Computed values

When RhPbF₆ [#166] is calculated with r2SCAN, the net moment is 0.12 μB per atom.
We ran GAM on AlCo₅IrMo [#38] (-0.5% biaxial strain in the (100) plane) and found that its energy relative to the unstrained cell is 1.351 meV/atom and its mean in-plane stress, positive in tension is -2.639 GPa.
When Fe2PdAl2B2 [Cmmm] (-0.8% biaxial strain in the (001) plane) is calculated with HSE06, the density of states within about 0.2 eV of the Fermi level is 0.217 states/eV per atom, the spin polarisation near the Fermi level is -13.68 % and the largest spin moment on one atom is 2.008 μB.
When BaMgS2 [Pmmn] is calculated with HSEsol, the calculated band gap is 3.13 eV.
When NbMn₂CuO₆ [#146] is calculated with CHGNet 0.3.0 (machine-learned potential), the volume is 11.8 Å³ per atom.
When Au₂CoMg₃ [#123] is calculated with r2SCAN, the elastic constant C33 is 116.8 GPa, the elastic constant C44 is 64.86 GPa, the Poisson's ratio (Hill average) is 0.311, the longitudinal speed of sound in a polycrystal is 4.128 km/s, the transverse speed of sound in a polycrystal is 2.163 km/s and the elastic Debye temperature is 285.8 K.
We ran r2SCAN on Cd₃CrTe₄ [#215] (on the lattice of CrCu3Te4) and found that its density of states within about 0.2 eV of the Fermi level is 0.434 states/eV per atom, its spin polarisation near the Fermi level is 97.11 % and its largest spin moment on one atom is 3.646 μB.
When PtPdMnO₆ [#149] is calculated with r2SCAN+rVV10, the lattice constant a is 5.224 Å, the lattice constant c is 4.212 Å, the density is 7.546 g/cm³ and the mean distance to the nearest neighbour is 1.947 Å.
We ran r2SCAN+rVV10 on VWHfTe₆ [#156] and found that its volume is 27.3 Å³ per atom.
When 2H delafossite cuprous chromite (+1.5% biaxial strain in the (0001) plane, other dimensions held) is calculated with TM, the net moment is 0.75 μB per atom.
We ran PET-OMat-S (machine-learned potential) on GaHf₄C₂Te [#187] (remark: without LO-TO splitting) and found that its top optical phonon is 559 cm⁻¹.
When Ni₄Co₃ [#139] (+1.6% uniaxial strain along [001]) is calculated with PET-OMat-S (machine-learned potential), the energy relative to the unstrained cell is 1.456 meV/atom and the uniaxial stress, positive in tension is 2.700 GPa.
When VNiCo₄S₈ [#160] is calculated with HSE06 (remark: doubtful: it includes the strain energy of another functional's geometry), the energy of formation is -0.63 eV per atom.
We ran MACE-MPA-0 (machine-learned potential) on BaMnSb2O8 [C2/m] and found that its shear modulus (Hill average) is 23.74 GPa, its Young's modulus (Hill average) is 60.25 GPa, its Poisson's ratio (Hill average) is 0.269, its longitudinal speed of sound in a polycrystal is 3.966 km/s, its transverse speed of sound in a polycrystal is 2.229 km/s and its elastic Debye temperature is 291.1 K.
We ran r2SCAN on Mo₂Co₄NbTa [#115] and found that its volume is 13.3 Å³ per atom.
We ran BEEF-vdW on PtMnP [#129] (remark: doubtful: it includes the strain energy of another functional's geometry) and found that its energy of formation is -0.12 eV per atom.
When Cd₂Mg₂CsAs₃ [#47] is calculated with HSE06 (remark: doubtful: it includes the strain energy of another functional's geometry), the energy of formation is -0.57 eV per atom.
We ran r2SCAN+D3(BJ) on C₃H₅N₃O₄ [#9] (at 1.5 GPa) (remark: without LO-TO splitting) and found that its top optical phonon is 3348 cm⁻¹. Measurements on C3H5N3O4 (Cc) at ambient pressure find a highest zone-centre phonon of 3142 cm⁻¹ (infrared).
When Ga₂NiCo₂RhFe₂ [#115] is calculated with SevenNet-l3i5 (machine-learned potential), the volume is 12.4 Å³ per atom.
We ran HSE06 on HfCuGa2 [Cmcm] (at 2 GPa) and found that its calculated band gap is 0.00 eV.
We ran r2SCAN on Au₅AgPd₂Hf₄ [#107] (I4mm order with 10% unlike pairs) and found that its energy of formation is -0.67 eV per atom.
We ran HSE06 on TaYMgBaO₆ [#216] and found that its volume is 12.6 Å³ per atom.
We ran PET-OMat-S (machine-learned potential) on Co₄Fe₃Si [#139] and found that its elastic constant C44 is 131.6 GPa, its Poisson's ratio (Hill average) is 0.306, its longitudinal speed of sound in a polycrystal is 6.025 km/s, its transverse speed of sound in a polycrystal is 3.186 km/s and its elastic Debye temperature is 472.4 K.
When TiZr₃O₈ [#121] is calculated with HSE06, the lattice constant a is 5.028 Å, the lattice constant c is 10.42 Å, the density is 5.664 g/cm³, the mean distance to the nearest neighbour is 1.976 Å, the shortest distance from Ti to its first shell of neighbours is 1.844 Å and the longest distance from Ti to its first shell of neighbours is 1.844 Å.
When RbKSrCr2O8 [R3m] (+4.5% biaxial strain in the (0001) plane) is calculated with r2SCAN, the energy relative to the unstrained cell is 14.03 meV/atom and the mean in-plane stress, positive in tension is 3.012 GPa.
When Ni₂Ca₂O₅ [#123] (+3.6% biaxial strain in the (110) plane) is calculated with HSEsol (remark: doubtful), the calculated smallest direct gap is 0.709 eV.
We ran PBEsol on Al₂Tl₂Se₃S [#6] (remark: without LO-TO splitting) and found that its top optical phonon is 467 cm⁻¹.
When MoSnS₄ [#10] is calculated with LDA, the volume is 19.3 Å³ per atom.
When Au4MnS4 [I-42m] is calculated with HSE06, the density of states within about 0.2 eV of the Fermi level is 0.418 states/eV per atom, the spin polarisation near the Fermi level is 31.36 % and the largest spin moment on one atom is 4.330 μB.
When CdSn2Se3 [I4/mmm] is calculated with LDA, the energy of formation is -0.43 eV per atom.
We ran HISS on iron phosphate (FePO₄) [#88] (at 6 GPa) and found that its largest spin moment on one atom is 4.295 μB. In experiments on FePO4 (Pnma), the ordered moment is 4.15 μB (for Fe, at 2 K, by neutron diffraction, on a powder).
When GaCuZr [#194] is calculated with OFR2, the volume is 16.2 Å³ per atom.